1. rhombohedral KNbO3 in R3m, window: 500 700: r2SCAN strongest Raman line between 500 and 700 cm⁻¹ 591 cm⁻¹, scattering efficiency of the strongest Raman line between 500 and 700 cm⁻¹ 1397.5 10⁻⁹ per cm and steradian, scattering efficiency of all the Raman lines between 500 and 700 cm⁻¹, longitudinal ones aside 2316.2 10⁻⁹ per cm and steradian, share of the strongest Raman line between 500 and 700 cm⁻¹ in the spectrum's area 15 %, highest vibration at Γ, without the longitudinal shift 591 cm⁻¹ [observed: highest zone-centre phonon = 600 cm⁻¹ (A1(TO) frequency)]
2. CaAl<sub>2</sub>P<sub>2</sub> in P6<sub>3</sub>/mmc, hexagonal: r2SCAN+rVV10 hole mass in the heaviest direction 0.66 mₑ, holes' distance to the next band at their edge 1.48 eV, electrons' least distance to the next band, among the states near their edge 0.00 eV, holes' least distance to the next band, among the states near their edge 1.34 eV, mean mass of the heavier carrier 0.37 mₑ, contrast between the electrons' and the holes' directions 53.5